Computed values

DFT-LDA predicts that ordered InSe₀.₅S₀.₅ [Cm, monoclinic] (remark: doubtful: it includes the strain energy of another functional's geometry) has a ΔE_f of -0.58 eV/atom. r2SCAN meta-GGA predicts that the corundum-type dititanium trioxide (0001) surface (film 9.3 angstroms in thickness) has an electron work function of 3.37 eV. Experiment gives Ti2O3 (R-3c) a work function of 3.9 eV (single crystal, (10-12) face, UHV cleaved). r²SCAN+D4 predicts that the (0001) surface of corundum-type In2O3 [R-3c] (9.7 Å film) has an E_vac − E_CBM of 4.57 eV. Measurements on In2O3 (Ia-3) find an electron affinity of 4.5 eV. r2SCAN meta-GGA gives the (001) surface of B20 NiSi [P213] (8.9 Å film) a DOS within ~0.2 eV of E_F of 0.280 states/eV per atom. optB88-vdW predicts that ZrTi4N5 [Immm] (remark: doubtful: it includes the strain energy of another functional's geometry) has a ΔE_f of -2.15 eV/atom. PBE+D3(BJ) predicts that Sn substituting for P (next to 1 Al and 3 Ga) in Ga2AlP2As [P3m1] (25% Sn) (remark: doubtful) has a total spin magnetic moment of the cell of 0.303 Bohr magnetons and a max. atomic spin moment m_s of 0.060 Bohr magnetons. PBE+D3 gives CaMg₂I₆ [C2/m, monoclinic] (remark: doubtful: it includes the strain energy of another functional's geometry) a ΔE_f of -1.51 eV/atom. HSE06 hybrid DFT gives the Hg₂ZnS₂Se (11-20) surface [P3m1, trigonal] (film 8.3 angstroms in thickness) an E_vac − E_CBM of 4.42 eV. PBE+D3 gives an ultrathin sheet of SnBeS₂ [Cm, monoclinic] (2L) (remark: doubtful) an ionization energy of 5.86 eV. PBEsol+D3(BJ) gives Sb substituting for Zn in HgZnS2 [R3m] (1 in 7) (remark: doubtful: it includes the strain energy of another functional's geometry) a ΔE_sub of 2.57 eV. DFT (PBE) gives ordered Hf₀.₅Zr₀.₅Se₂ [C2/m, monoclinic] (remark: doubtful: the gap is so narrow that the bands may be crossed or inverted) a theoretical band gap E_g of 0.11 eV. SevenNet-0 (machine-learned potential) predicts that the neutral V_Se defect in a sheet of gallium monoselenide (in the selenium-rich limit, using a cell of 36 atoms) has a formation energy E_f of 2.02 eV. DFT (PBE) predicts that ordered Ga₀.₇₅Al₀.₂₅N [P3m1, trigonal] has a theoretical widest gap in the density of states around E_F of 2.349 eV and a theoretical energy gap between occupied and unoccupied states of 2.349 eV. Experiment gives Ga0.75Al0.25N (alloy, P63mc) a band gap of 3.95 eV (film, 106 nm, 300 K, spectroscopic ellipsometry). SevenNet-0 (machine-learned potential) predicts that the neutral V_As defect in Al₃P₂As [P3m1, trigonal] (24-atom cell, chemical potentials of the pure elements) has a formation energy E_f of 3.50 eV. rev-vdW-DF2 gives GaAl₂As₃ [I-4m2, tetragonal] a theoretical band gap E_g of 1.06 eV. r2SCAN meta-GGA gives titanium [Cmcm, orthorhombic] a DOS within ~0.4 eV of E_F of 1.074 states/eV per atom. HSE06 hybrid DFT gives the neutral V_O defect in BeTeO₄ [I-4, tetragonal] (30-atom host supercell) a theoretical widest gap in the density of states around E_F of 3.462 eV and a theoretical energy gap between occupied and unoccupied states of 3.462 eV. DFT (PBEsol) gives D019 Ti3Sn [P63/mmc] a DOS within ~0.2 eV of E_F of 1.030 states/eV per atom. MACE-MPA-0 (machine-learned potential) predicts that TiInO₃ [R3c, rhombohedral] has an atomic volume of 11.8 Å^3/atom. r²SCAN+rVV10 predicts that the neutral V_O defect (site 2 of 3) in MgSn₅O₆ [Cm, monoclinic] (36-atom cell, chemical potentials of the pure elements) (remark: doubtful: it includes the strain energy of another functional's geometry) has a formation energy E_f of 4.80 eV. DFT (PBEsol) predicts that the scheelite-type zirconium orthogermanate (001) surface (film 7.9 angstroms in thickness) has a surface formation energy of 1.09 J/m2. MS2 predicts that the cubic tantalum(IV) carbide (001) surface (film 4.4 angstroms in thickness) has an electron work function of 3.27 eV. In the lab, the (001) surface of TaC (Fm-3m) shows a work function of 4.3 eV ((001) face, experiment quoted from Aizawa). SCAN gives lithium zinc phosphide [F-43m, cubic] a theoretical band gap E_g of 1.58 eV. In experiments on LiZnP (F-43m), the band gap is 2.04 eV (direct). AM05 gives spinel cadmium aluminum oxide a ΔE_f of -2.42 eV/atom. Experiment gives it a formation enthalpy of -1917 kJ/mol, or -2.838 eV/atom (298 K, Kubaschewski's thermochemical tables). SevenNet-l3i5 (machine-learned potential) predicts that ordered In₀.₇₅Al₀.₁₂₅Ga₀.₁₂₅N [Cm, monoclinic] has a longitudinal acoustic velocity (polycrystalline average) of 5.875 km/s, a transverse elastic wave velocity in the polycrystal of 3.070 km/s and a Debye temperature from elastic constants of 417.2 K. PBE+D3(BJ) gives the BeZn₃S₃Se (11-20) surface [P3m1, trigonal] (film 7.5 angstroms in thickness) an ionization energy of 5.95 eV. DFT (PBE) predicts that Sr2HfZrO6 [I4/m] (remark: doubtful: it includes the strain energy of another functional's geometry) has a ΔE_f of -3.33 eV/atom. DFT (PBEsol) predicts that the (010) surface of In2GaSb3 [Imm2] (13.5 Å film) has an E_vac − E_CBM of 4.18 eV. HSE06@PBE predicts that the (11-20) surface of GaInO3 [R3c] (5.3 Å film) has a theoretical smallest direct gap of 2.826 eV. As measured, bulk GaInO3 (β-Ga2O3 type, C2/m) has a band gap of 3.3 eV (approximate). DFT (PBEsol) gives the neutral V_Ti defect (site 1 of 2) in Ti₂TaWN₂ [P4mm, tetragonal] (24-atom cell, chemical potentials of the pure elements) a formation energy E_f of 2.44 eV. r2SCAN meta-GGA gives a neutral Ta-on-Pb antisite in Pb2ScTaO6 [Amm2] (30-atom cell, from the pure elements) (remark: doubtful: it includes the strain energy of another functional's geometry) a formation energy E_f of 1.45 eV. DFT (PBE) predicts that Mo₃SiC₄ [P-43m, cubic] has a DOS within ~0.4 eV of E_F of 0.670 states/eV per atom and an enthalpy of mixing ΔH_mix from the F-43m end members SiC and MoC of 190.3 meV/atom.